Crystal	Space group	System	Theory	Remark	Result	experimental value
hcp Ni	P6_3/mmc, hexagonal	+3% strain along [0001], no Poisson relaxation	PBEsol+DMFT	-	maximum long-time d-shell magnetic moment in the paramagnetic phase 0.340 μ_B; largest unscreened (instantaneous) d-shell local moment 1.043 μ_B; m*/m_band 2.366	-
stannite-type Cu2CdSnSe4	-	ε_[100] = -3%, uniaxial	BEEF-vdW	-	cell volume per atom 26.0 A^3/atom	unstrained Cu2CdSnSe4 (I-42m): volume = 24.26 Å³/atom (diffraction)
Ga3PAs2	Immm, orthorhombic	in the In3PAs2 lattice	r²SCAN	-	density of states within about 0.2 eV of the Fermi energy 0.603 states/eV per atom	-
Hf4ZrSe10	-	free-standing 2D crystal	r²SCAN	-	E_vac − E_CBM 4.96 eV	-
MgLu2S3	P-3m1, trigonal	-	GGA-PBEsol	-	wavenumber of the lowest-lying optical phonon at the Brillouin zone centre (negative if imaginary) 95.45 cm⁻¹	-
LuSbO4	I41/amd	-	MS-PBEl	doubtful	hole effective mass (harmonic mean over directions) 0.944 m_e	-
TaVCo	P4/nbm	-	optPBE-vdW	doubtful: it includes the strain energy of another functional's geometry	heat of formation -0.14 eV atom⁻¹	-
Mg4ScAlO7	P6_3/mmc, hexagonal	-	SevenNet-0 (machine-learned potential)	-	cell volume per atom 11.6 A^3/atom	-
Cr2Co3Cu	P4/mmm, tetragonal	-	GGA-PBEsol	-	density of states within about 0.2 eV of the Fermi energy 1.197 states/eV per atom; degree of spin polarisation around EF -14.94 %	-
Th4N2Bi2SO	C222, orthorhombic	+0.5% isotropic strain within the (100) plane	r²SCAN-L	-	computed band gap 0.45 eV	-
CaRh2O6	P-31m	-	PBEsol+DMFT	-	maximum long-time d-shell magnetic moment in the paramagnetic phase 0.543 μ_B; largest unscreened (instantaneous) d-shell local moment 1.568 μ_B; m*/m_band 1.390	-
B2 VRu	-	-	rev-vdW-DF2	-	cell volume per atom 13.3 A^3/atom	volume = 13.37 Å³/atom (diffraction)
YTaN2O	P4mm, tetragonal	P = 10 GPa	MACE-MPA-0 (machine-learned potential)	-	VRH shear modulus G 46.40 GPa; Hill-averaged Young's modulus 126.5 GPa; single-crystal elastic constant C11 287.8 GPa; single-crystal elastic constant C12 121.9 GPa; single-crystal elastic constant C13 131.8 GPa; single-crystal elastic constant C33 145.7 GPa	-
CuCN2	R-3m, rhombohedral	-	GGA-PBEsol	-	cell volume per atom 9.9 A^3/atom	CuCN2 (Cmcm): volume = 10.86 Å³/atom (diffraction)
HgZn4S3Se2	Imm2, orthorhombic	+2.4% isotropic strain within the (100) plane	Stillinger-Weber (force field)	-	cell volume per atom 22.6 A^3/atom	-
FeSnPb2O6	R-3, rhombohedral	R-3 ordering, 0% unlike pairs	HSEsol	-	magnetic moment per atom 0.40 Bohr magnetons per atom	-